DFT results

Ti3W3Ru7 (space group R3m) (+1.2% biaxial strain in the (0001) plane) was studied in PET-OMat-S (machine-learned potential), where its volume equals 15.4 Å³/atom.

Within PET-MAD-S 1.6 (machine-learned potential), ZrSi2O6 (space group C222, #21) (+1.5% isotropic strain within the (010) plane) is found to have a volume of 17.2 Å³/atom.

Within GGA-PBE, In2Sr (space group P63/mmc, #194) is found to have a calculated band gap of 0.00 eV.

Within GGA-PBEsol, rock-salt YSe (space group Fm-3m) is found to have a density of states within about 0.2 eV of the Fermi level of 0.494 states/eV per atom, a mean Fermi velocity of 8.502 10⁵ m/s, a shear modulus (Hill average) of 34.53 GPa, a Young's modulus (Hill average) of 91.54 GPa, an elastic constant C11 of 218.2 GPa and an elastic constant C12 of 22.15 GPa.

Within GGA-PBE, GaYSrO4 (space group I4mm, #107) (at 16 GPa) is found to have a mean electron mass of 0.55 m_e.

Within PBE0@PBE, wurtzite SnC (space group P63mc, #186) (+1.5% isotropic strain within the (0001) plane) is found to have a calculated smallest direct gap of 2.013 eV.

Within GGA-PBEsol, GaInP2 (space group P3m1, #156) (remark: doubtful: it includes the strain energy of another functional's geometry) is found to have an energy of formation of -0.27 eV/atom.

Ga7InSe4S4 (space group Cm, #8) (under uniaxial strain of -1% in the [010] direction) was studied in PET-OMAD-S+D3(BJ) (machine-learned potential), where its energy relative to the unstrained cell equals 0.627 meV/atom and its uniaxial stress, positive in tension equals -0.935 GPa.

MnAl2Te4 (space group Fmm2) (-2.4% biaxial strain in the (001) plane, other dimensions held) was studied in GGA-PBEsol, where its largest spin moment on one atom equals 3.943 μB.

L10 FeNi (space group P4/mmm, #123) (+2% isotropic strain within the (001) plane) was studied in EAM (force field), where its lowest optical phonon at the zone centre (negative if imaginary) equals 398.1 cm⁻¹.

HfO2 (space group Pbcn, #60) was studied in PW91, where its calculated band gap equals 4.74 eV. Experiment gives HfO2 (phase not stated) a band gap of 5.6 eV.

Within LAK, MoNbCN (space group P3m1, #156) (under uniaxial strain of +0.5% in the [0001] direction) is found to have a density of states within about 0.2 eV of the Fermi level of 0.280 states/eV per atom and a mean Fermi velocity of 3.730 10⁵ m/s.

GeSi5N8 (space group R-3m, #166) (-1.5% isotropic strain within the (0001) plane) was studied in HSE06@PBE, where its calculated band gap equals 3.93 eV.

SnCs2GeI6 (space group P4/m, #83) (under uniaxial strain of -2% in the [100] direction) was studied in GGA-PBEsol, where its volume equals 42.6 Å³/atom.

CuNi2Co (space group I-4m2, #119) was studied in LDA, where its net moment equals 0.69 μB/atom.

Within GGA-PBE, orthorhombic MgSiN2 (space group Pna21) (+1.2% biaxial strain in the (010) plane) is found to have a calculated band gap of 3.73 eV. Experiment gives unstrained MgSiN2 (wurtzite-type superstructure, orthorhombic, Pna21) a band gap of 5.6 eV (powder, X-ray absorption and emission spectroscopy).

Within LDA (VWN), YMg3 (space group Fm-3m) (at 3 GPa) is found to have a density of states within about 0.2 eV of the Fermi level of 0.455 states/eV per atom and a mean Fermi velocity of 6.359 10⁵ m/s.

Within PET-OMAD-S (machine-learned potential), Li3PS2Se2 (space group P21, #4) is found to have a shear modulus (Hill average) of 10.15 GPa, a Young's modulus (Hill average) of 26.78 GPa, a highest zone-centre vibration of the computed cell of 550.1 cm⁻¹, an energy relative to the Fmm2 order of 6.194 meV/atom, a Poisson's ratio (Hill average) of 0.320 and a longitudinal speed of sound in a polycrystal of 3.736 km/s.

TiHf3O8 (space group Pmm2, #25) was studied in GGA-PBE, where its calculated smallest direct gap equals 2.786 eV.

In2PAs (space group R3m) was studied in GGA-PBE, where its energy relative to the Cm structure equals 2.24 meV/atom.

HfNb3 (space group P2/m) was studied in RPBE, where its density of states within about 0.2 eV of the Fermi level equals 1.403 states/eV per atom.

SiGe5P8 (space group Pm, #6) (at 1.5 GPa) was studied in AM05, where its volume equals 21.9 Å³/atom.

Within GGA-PBE, CaHfTa2O8 (space group P2) is found to have a volume of 12.7 Å³/atom.

Within LDA, Sn4S7Se (space group R3m, #160) (-1.6% isotropic strain within the (10-10) plane) (remark: doubtful) is found to have a hole mass (harmonic mean over directions) of 0.712 m_e.

Within rigid-ion Morse (force field), ScAlO3 (space group R3c) (+1% uniaxial strain along [1-100]) is found to have an energy relative to the unstrained cell of 0.926 meV/atom and a uniaxial stress, positive in tension of 2.949 GPa.

AgCuCo2 (space group P3m1, #156) was studied in PET-OMat-S (machine-learned potential), where its volume equals 13.0 Å³/atom.

Within GGA-PBEsol, Sn2Si2CGe3 (space group R3m, #160) is found to have an energy of formation of 0.49 eV/atom.

beta-MoSi2 (space group P6222, #180) was studied in PET-MAD-S 1.6 (machine-learned potential), where its elastic constant C44 equals 139.9 GPa.

Within revPBE, FeMnBi2O6 (space group R3, #146) is found to have a net moment of 0.73 μB/atom.

Within GW (G₀W₀@PBEsol), AlCl3 (space group C2/m, #12) is found to have a calculated smallest direct gap of 7.915 eV.

Within MACE-MPA-0 (machine-learned potential), ZrHfO4 (space group P21/c, #14) is found to have an energy relative to the P-4m2 structure of -10.76 meV/atom.

SiC (space group P-6m2, #187) was studied in rSCAN, where its density of states within about 0.2 eV of the Fermi level equals 0.261 states/eV per atom, its mean Fermi velocity equals 11.40 10⁵ m/s and its energy relative to the zinc blende structure equals 1466 meV/atom.